Hf3NbN4 (Pm-3m, #221), neutral Hf on the Nb site (Hf_Nb), 32-atom host supercell, chemical potentials taken from the elemental phases; PET-MAD-S 1.6 (machine-learned potential); formation energy E_f -1.81 eV
CdZnSnO4 (Pmma, #51); PBE; lattice parameter a 6.269 Å; b 3.306 Å; unit-cell edge length c 9.071 Å
Ga5PAs2Sb2 (R3m), (11-20) surface, 8.2 Å film; LDA; calculated minimum direct energy gap 1.122 eV
hexagonal close-packed Zn; PBEsol; lattice parameter a 2.643 Å; unit-cell edge length c 4.645 Å; theoretical density 7.729 g/cm^3; mean nearest-neighbor separation 2.643 Å; average distance from Zn to its 12 nearest neighbors 2.711 Å [experiment: a = 2.665, c = 4.947 Å (293 K), density = 7134 kg/m³ (hcp, 298 K)]
LiGaO2 (0 0 1) surface (I41/amd, #141), film thickness 8.5 Å; HSE06; calculated minimum direct energy gap 3.699 eV [experiment: bulk LiGaO2 (Pna21): band gap = 5.6 eV (powder, optical band gap)]
ordered Ge0.5Si0.5O2 (1 0 0) surface (Pmn21, #31), film thickness 4.2 Å; PBE0@PBE; valence band maximum below the vacuum level 8.94 eV
ordered NiGe0.5Si0.5 (0 1 0) surface (Pmc21, #26), film thickness 11.3 Å; revPBE; density of states N(E) averaged over approximately E_F ± 0.2 eV 0.489 states/eV per atom
Cu2Sb, (001)-oriented slab, around 12 angstroms thick, outermost antimony swapped out for lead; PBEsol; density of states N(E) averaged over approximately E_F ± 0.2 eV 0.373 states/eV per atom